First-principles data

At the r2SCAN+rVV10 level, γ-P3N5 shows an average volume per atom of 9.5 Å^3/atom. In the lab, it shows a volume of 9.25 Å³/atom (diffraction).
According to optB86b-vdW, Cu2F (No. 166) has an average volume per atom of 10.9 Å^3/atom.
At the r²SCAN level, HfTa3Nb4 (No. 229) shows an average volume per atom of 18.4 Å^3/atom.
According to r²SCAN, LiCaN (No. 14) has an average volume per atom of 14.0 Å^3/atom.
According to r²SCAN, AlB (No. 166) has an average volume per atom of 10.5 Å^3/atom.
According to r²SCAN, Zr4AsP3 (P-6m2) has an average volume per atom of 19.1 Å^3/atom.
At the r²SCAN level, AlCl3 (No. 167) shows an average volume per atom of 20.4 Å^3/atom. Measurements on AlCl3 (C2/m) find a volume of 22.09 Å³/atom (diffraction).
At the r²SCAN level, Mg3HgAs16 (C2) shows an average volume per atom of 23.9 Å^3/atom.
At the r2SCAN+rVV10 level, Sm12Ni27Sb20 (No. 25) shows an average volume per atom of 18.4 Å^3/atom.
According to r²SCAN, AlHfBO5 (No. 2) has an average volume per atom of 9.0 Å^3/atom.
According to r2SCAN+rVV10, Rh5Ga5Sb (No. 156) has an average volume per atom of 14.9 Å^3/atom.
According to r2SCANh, Cu4HfSe4 (No. 160) has an average volume per atom of 21.0 Å^3/atom.
According to r²SCAN, Mg2Zr6N7H (Fm-3m) has an average volume per atom of 11.7 Å^3/atom.
At the r2SCAN+rVV10 level, CuIn2AsTe2 (No. 119) shows an average volume per atom of 29.3 Å^3/atom.
According to r2SCAN+rVV10, CdAl2SnN4 (No. 31) has an average volume per atom of 12.7 Å^3/atom.
At the r²SCAN level, PbGeTe2 (No. 160) shows an average volume per atom of 31.3 Å^3/atom.
According to r2SCAN+rVV10, ZnBeTe2 (No. 160) has an average volume per atom of 25.3 Å^3/atom.
At the r²SCAN level, CuPN2 (No. 119) shows an average volume per atom of 10.6 Å^3/atom.
At the r²SCAN level, Sc4TiTaMo4C10 (No. 160) shows an average volume per atom of 11.0 Å^3/atom.
According to r2SCAN+rVV10, Cd4BeTe5 (No. 119) has an average volume per atom of 32.0 Å^3/atom.
At the r²SCAN level, MgAl2GeN4 (No. 121) shows an average volume per atom of 11.0 Å^3/atom.
According to r²SCAN, FeGeSi (Cmce) has an average volume per atom of 13.2 Å^3/atom.
At the r²SCAN level, Ge4MoReN8 (No. 51) shows an average volume per atom of 11.5 Å^3/atom.
According to r2SCAN+rVV10, AuI (No. 216) has an average volume per atom of 32.9 Å^3/atom. In the lab, AuI (P42/ncm) shows a volume of 32.48 Å³/atom (diffraction).
At the r²SCAN level, TaFeCo4 (P4/mmm) shows an average volume per atom of 12.4 Å^3/atom.
According to r²SCAN, MgB12 (No. 225) has an average volume per atom of 7.9 Å^3/atom.
At the r²SCAN level, HfTi2TaN4 (No. 12) shows an average volume per atom of 10.3 Å^3/atom.
At the optB86b-vdW level, RbRuOF5 (No. 1) shows an average volume per atom of 15.5 Å^3/atom.
At the r2SCAN+U level, Ni17O24 (No. 10) shows an average volume per atom of 10.0 Å^3/atom.
At the r²SCAN level, Nb2RuS6 (No. 8) shows an average volume per atom of 19.7 Å^3/atom.
According to r2SCAN+rVV10, Bi2In3Sb4S12Cl3 (No. 12) has an average volume per atom of 22.9 Å^3/atom.
At the r²SCAN level, Be2GeB2O7 (No. 44) shows an average volume per atom of 8.1 Å^3/atom.